{"compound": "GaAl2N3", "space_group": "No. 8", "system": "start: r²SCAN", "method": "G₀W₀@r2SCAN", "minimum direct G0W0 band gap (r2SCAN starting point) [eV]": 5.27, "direct QP gap minus fundamental QP gap (G_0W_0 from r2SCAN) [eV]": 0.00, "measured": "GaAl2N3 (alloy, P63mc): band gap 4.87 eV (film, optical transmittance and reflectance)"}